Simulation summary

| compound | symmetry | system | theory | remark | result | measured |
|---|---|---|---|---|---|---|
| Li3Cl2I | I4/mmm | (100) surface, 9.7 Å film | hybrid DFT (HSE06) | doubtful: the cell's symmetry or starting geometry may have kept it from a lower structure | E_vac − E_CBM 1.77 eV | - |
| Ta2NbC3 | Immm | (010) surface plane, 4.5 Å thick | DFT (r2SCAN) | - | electron work function 3.19 eV | - |
| ecandrewsite (ZnTiO3) | - | (10-11) surface plane, 8.4 Å thick | DFT (PBE) | - | E_vac − E_CBM 3.89 eV | - |
| LiSbSe2 | P21/m | (010) surface, 17.2 Å film | PET-OMat-S+D3(BJ) (machine-learned potential) | doubtful | γ_surf 0.39 J m⁻² | - |
| Cd2HgZnS4 | Amm2 | - | DFT (PBEsol) | - | average distance d_avg from Hg to the 4 nearest atoms 2.521 Å | - |
| MoGeSi | I4mm | (100) surface, 8.2 Å film | DFT (PBE) | - | nearest-neighbor distance averaged over all atoms 2.600 Å; vertical distance between the film's topmost and bottommost nuclei 6.693 Å; minimum atomic pair distance r_min 2.536 Å | - |
| SnGe2SeTe2 | Cm | gallium at the germanium position (Ga_Ge) (site 1 of 2), 1 out of 8 | DFT (LDA) | - | calculated largest Eg near the Fermi energy 0.302 eV; calculated HOMO-LUMO gap 0.000 eV | - |
| SiGeO4 | Cmmm | - | SevenNet-l3i5+D3(BJ) (machine-learned potential) | - | V/N 8.6 Å^3/atom | - |
| rock-salt RbH | Fm-3m | - | DFT (PBE) | - | calculated largest Eg near the Fermi energy 2.919 eV; calculated HOMO-LUMO gap 2.919 eV | optical gap 4.91 eV (at an unstated temperature, by optical transmission) |
| Nb2SSe3 | - | two-dimensional crystal | r²SCAN+rVV10 | - | electron work function 5.77 eV | - |
| Ga3AlAs4 | Cm | (010) surface plane, 8.1 Å thick | DFT (PBE) | - | γ_surf 0.51 J m⁻² | - |
| Ge3N4 | I-43d | - | PET-OMat-S+D3(BJ) (machine-learned potential) | - | G_Hill 96.62 GPa; Young's modulus (Voigt–Reuss–Hill average) 247.2 GPa; single-crystal elastic constant C11 259.7 GPa; single-crystal elastic constant C12 150.1 GPa; single-crystal elastic constant C44 141.2 GPa; polycrystalline Poisson's ratio ν (Hill average) 0.279 | Ge3N4 (Fd-3m): shear modulus 188 GPa (laser ultrasonics) |
| L12-ordered NiPd3 | - | - | DFT (LDA) | - | electronic density of states near the Fermi level (within about 0.4 eV) 1.562 states/eV per atom; spin polarization P close to the Fermi level -38.48 %; maximum local spin moment 0.777 Bohr magnetons | - |
| SrAu2O4 | I4_1/a | neutral oxygen self-interstitial (O_i), simulation box of 28 atoms | DFT (PBEsol) | - | calculated largest Eg near the Fermi energy 1.647 eV; calculated HOMO-LUMO gap 1.647 eV | - |
| Sc3InN4 | R-3m | - | DFT (PBE) | - | hole eff. mass (directional harmonic avg.) 0.399 mₑ | - |
| SnSiC2 | I-42d | - | rev-vdW-DF2 | - | hole eff. mass (directional harmonic avg.) 0.424 mₑ | - |